Calculated properties

According to r²SCAN, Ba3Cr2O8 (R-3m) has an E_coh of 5.48 eV per atom.

According to PBE0, SrFe2As2 (I4/mmm, tetragonal) has a cell parameter a of 3.991 Å and a lattice parameter c of 13.016 Å. Measurements on SrFe2As2 (I4/mmm) find a = 3.926, c = 12.375 Å (tetragonal ThCr2Si2 type, powder X-ray diffraction).

According to rVV10, Ba2NiWO6 (Fm-3m) has a spin moment at the Ni site of 1.57 Bohr magnetons. Experiment gives it an ordered moment of 2.3 μB (perovskite, for Ni, neutron diffraction).

According to revPBE+D3, rock-salt ZrC (Fm-3m) has a bulk modulus B of 236 GPa. As measured, it has a bulk modulus of 227.9 GPa (NaCl type).

At the HSE06 level, B20 RuGe (P213) shows an average volume per atom of 14 Å3/atom.

At the SCAN level, YB6 (Pm-3m) shows a cell parameter a of 4.081 Å. Measurements on it find a = 4.113 Å (cubic, CsCl type).

At the MACE-MPA-0 (a learned potential that was trained on PBE), at its own relaxed structure and not DFT's level, B20 CoSi (P213) shows an average volume per atom of 11 Å3/atom.

According to LAK, FeO (Fm-3m) (on the r2SCAN+U structure) has a calculated Eg^dir of 0.67 eV.

At the HSE06+D3 level, Cs2AgBiBr6 double perovskite (remark: the highest polar mode's) shows a zone-center TO phonon frequency of 149 1/cm.

According to PET-OMAD, harmonic, on a structure that the potential relaxed and DFT didn't, zinc-blende GaAs (F-43m) (remark: without LO-TO splitting) has a highest phonon wavenumber at q = 0 (without LO–TO splitting) of 255 1/cm. In experiments on it, the highest zone-centre phonon is 269 cm⁻¹ (far-infrared ellipsometry).

At the r2SCAN0 level, MgFe2O4 (Imma, orthorhombic) shows a cell parameter a of 5.890 Å, a cell length b of 5.884 Å and a lattice parameter c of 8.314 Å.

At the AM05 level, EuSe2 (I4/mcm, tetragonal) shows a spin moment at the Eu site of 6.67 Bohr magnetons.

According to PBE+D3, Be (P63/mmc, hexagonal) has a G_iso of 174 GPa, an isotropic Young's modulus of 365 GPa, a Poisson's ratio (polycrystalline average) of 0.0458, a C11 of 344 GPa, a C12 of 32.8 GPa and a C13 of 7.3 GPa. Experiment gives it a shear modulus of 147 GPa (isotropic), a Young's modulus of 310 GPa (hcp), a Poisson's ratio of 0.032 (polycrystal, 295 K), a C11 of 299 GPa (single crystal), a C12 of 26.7 GPa (hcp, single crystal) and a C13 of 14 GPa (hcp, single crystal, 298 K).

According to r2SCANh, DyFeO3 (Pnma) (remark: 4f levels left out) has a calculated Eg^dir of 3.06 eV. As measured, DyFeO3 (Pnma) has a band gap of 2.1 eV (nanostructure).

According to r2SCANh, NaGe3P3 (Pmc21, orthorhombic) has an E_f of -0.2 eV per atom.

According to revTPSS, Fe3Al2Si4 (Cmcm, orthorhombic) has a net magnetization of 0.0 μ_B/atom.